At the r²SCAN on HSE06 geometries level, a nearest-neighbor F_i–N_O pair in quartz (SiO2) (#154) (charge -1, spin 1/2, about C1 symmetry, nucleus: O with 2 Si at 1.60 to 1.63 Å, 2.74 Å from the atom with the most spin) (remark: in a test radical the isotropic part was over 25% off the all-electron value) shows an isotropic ¹⁷O hyperfine coupling a of -0.37 MHz and an axial ¹⁷O hyperfine coupling b (A∥ = a + 2b) of -1.72 MHz.
At the HSE06 (relaxed in HSE06) level, N on O's site in amorphous In-Ga-Zn oxide (In:Ga:Zn = 2:1:2) (remark: a learned potential made the glass; not checked against measurements, and a related check on crystals missed) shows a standard deviation over sites of the transition level (+1/-1) of 0.25 eV, a standard deviation over sites of the transition level (0/-1) of 0.35 eV, a standard deviation over sites of the transition level above valence band (+1/-1) of 0.28 eV and a standard deviation over sites of the transition level above valence band (0/-1) of 0.37 eV.
At the LAK on r²SCAN geometries level, a Ga atom (neighbours O at 1.87, 1.88 and 1.88 Å; H at 1.66 Å; nearest metal Zn at 2.90 Å; 1.66 Å from the defect) at an O vacancy holding one H (charge 0; as H on metal; the missing O was bonded to 2 Ga and 1 Zn; nearest metals Ga at 1.7 Å, Ga at 2.1 Å, Zn at 2.2 Å, Ga at 3.1 Å and Ga at 3.3 Å) in amorphous oxide of Ga and Zn in the atomic ratio 2:1 (remark: a learned potential made the glass; it may ionize in a larger cell; this form is never the stable one in HSE06) shows a net s spin on the atom (in its PAW sphere) of -0.003 electrons, a net p spin on the atom (in its PAW sphere) of -0.002 electrons and a net d spin on the atom (in its PAW sphere) of 0.004 electrons.
According to DFT-r2SCAN, the Ag_In defect in rhombohedral GaInZnO4 (#160) (remark: the spin is unsure) has a unpaired electrons (charge +2) of 0.0, a unpaired electrons (charge +1) of 1, a unpaired electrons (charge 0) of 2, a unpaired electrons (charge -1) of 1, a unpaired electrons (charge -2) of 0.0 and a local moment on the Ag atom (charge +1, in its PAW sphere) of 0.29 μB.
According to ωB97M-V/SMD//B3LYP-D4, aqueous Si–O bond cleavage by H2O, assisted by NH3, in the low-k organosilicate model cluster Si(CH3)3-OSiH3 (3 further explicit waters, etchant at 1 mol/L, direct path with no adduct) (remark: this method missed its lab check; the change with temperature is unreliable) has a Gibbs energy barrier at 80 °C (largest rise from the reactants or any minimum reached first) of 103.9 kJ/mol and a log10 of the Eyring rate per bond in s⁻¹ (80 °C, 1 mol/L of etchant) of -2.5.
According to RPBE, orthorhombic CoMo2B2 (#71) has a lattice constant a of 3.1827 Å, a lattice constant b of 4.5847 Å and a lattice constant c of 7.1455 Å. As measured, it has a = 3.166, b = 4.568, c = 7.091 Å (powder XRD, on the paper's own axes).
According to HSE06-D3//r²SCAN+rVV10, pyridine adsorbed on fluorinated rutile SnO2(110), with 4.7 terminal F and 4.7 bridging F per nm² (coverage 0.78 per nm², intact) (remark: not checked against measurements; depends on the slab's thickness) has an adsorption energy (negative if bound) of -1.20 eV.
According to DFT (LDA), the polar Pca2₁ phase of ZrO2 with 12.5 cat.% Gd and 12.5 cat.% Nb (stress-free, one quasi-random Zr24Gd4Nb4O64 cell, uniform polarization reversal with oxygen crossing the cation planes, through Pbcm) (remark: the same calculation in r2SCAN+rVV10 missed its lab check; real films switch at far lower fields) has an intrinsic coercive field from the path's steepest slope (forward) of 13.6 MV/cm and an intrinsic coercive field from the path's steepest slope (backward) of 14.5 MV/cm.